r2SCAN+U+rVV10 predicts that CrWCl₆ (chromium tungsten chloride) (space group No. 162) has a volume of 24.4 Å³ per atom.

r2SCAN gives TlSbF₆ (space group No. 148) a volume of 16.1 Å³ per atom.

r2SCAN+rVV10 predicts that CsCdP (cesium cadmium phosphide) (space group No. 198) has a volume of 30.8 Å³ per atom.

r2SCAN predicts that Y₂Rh₃Ge₅ (yttrium rhodium germanide) (space group No. 72) has a volume of 17.7 Å³ per atom.

PBE gives K3VSe4 (space group I-43m) a volume of 32.5 Å³ per atom.

r2SCAN+rVV10 gives NiMnO2(OH)2 (space group C2/m) a volume of 8.5 Å³ per atom.

PBE gives YOsIrB₂ (yttrium osmium iridium boride) (space group No. 43) a volume of 14.8 Å³ per atom.

r2SCAN+U predicts that Lu₂NiCoO₆ (lutetium nickel cobalt oxide) (space group No. 14) has a volume of 10.3 Å³ per atom.

PBEsol predicts that the Co-Rh compound CoRh (space group No. 51) has a volume of 12.1 Å³ per atom.

r2SCAN gives PuMnH8 (space group P4/nnc) a volume of 7.1 Å³ per atom.

r2SCAN+U predicts that Sr2VMoO6 (space group I4/m) has a volume of 12.2 Å³ per atom.

As measured, SnPtLa (Pnma) has a volume of 23.63 Å³/atom (diffraction). r2SCAN predicts that NP-SnPtLa has a volume of 24.2 Å³ per atom.

In experiments on CuCl (P63mc), the volume is 21.25 Å³/atom (diffraction). r2SCAN predicts that CuCl (space group I41/a) has a volume of 20.1 Å³ per atom.

r2SCAN+rVV10 gives Al₃PS₃ (space group No. 7) a volume of 21.2 Å³ per atom.

r2SCAN gives the Mn-Cu-Al compound Mn₂Cu₅Al (space group No. 123) a volume of 12.6 Å³ per atom.

Experiment gives VKCs2F6 (Fm-3m) a volume of 18.51 Å³/atom (diffraction). r2SCAN+U predicts that elpasolite VKCs₂F₆ has a volume of 18.5 Å³ per atom.

In the lab, CaZnSn (P63mc) shows a volume of 23.86 Å³/atom (diffraction). PBE gives the Ca-Zn-Sn compound CaZnSn (space group No. 186) a volume of 24.1 Å³ per atom.

PBE predicts that rock-salt CsBr (space group No. 225) has a volume of 50.5 Å³ per atom.

r2SCAN gives Ni₆Mg₃SiB₂ (space group No. 166) a volume of 11.6 Å³ per atom.

PBE predicts that K₂CoH₇ (potassium cobalt hydride) (space group No. 44) has a volume of 13.7 Å³ per atom.

r2SCAN gives RhH2 (space group Fm-3m) a volume of 6.8 Å³ per atom.

r2SCAN+U predicts that MgCoF₆ (magnesium cobalt fluoride) (space group No. 148) has a volume of 11.2 Å³ per atom.

r2SCAN gives the Tb-Pd-Au compound TbPd₃Au₄ (space group No. 93) a volume of 17.4 Å³ per atom.

r2SCAN predicts that Rb₂VO₆As (space group No. 2) has a volume of 20.0 Å³ per atom.

PBE predicts that NaReO₄ (sodium rhenium oxide) (space group No. 180) has a volume of 21.0 Å³ per atom.

r2SCAN+U gives Na2CuFeO4 (space group P42/m) a volume of 13.1 Å³ per atom.

r2SCAN gives BaMn₂SnSb (barium manganese tin antimonide) (space group No. 129) a volume of 27.2 Å³ per atom.

r2SCAN gives WMoB (space group Cmcm) a volume of 12.2 Å³ per atom.

As measured, CdVO3 (Pnma) has a volume of 13.39 Å³/atom (diffraction). r2SCAN gives CdVO3 (space group Cmcm) a volume of 16.1 Å³ per atom.

r2SCAN+rVV10 predicts that K₂Ga₃Te₄ (potassium gallium telluride) (space group No. 166) has a volume of 33.7 Å³ per atom.

r2SCAN gives Mn₃Bi₂Sb (manganese bismuth antimonide) (space group No. 194) a volume of 23.6 Å³ per atom.

r2SCAN+U predicts that Mn₂Tl₂OF₅ (space group No. 107) has a volume of 14.3 Å³ per atom.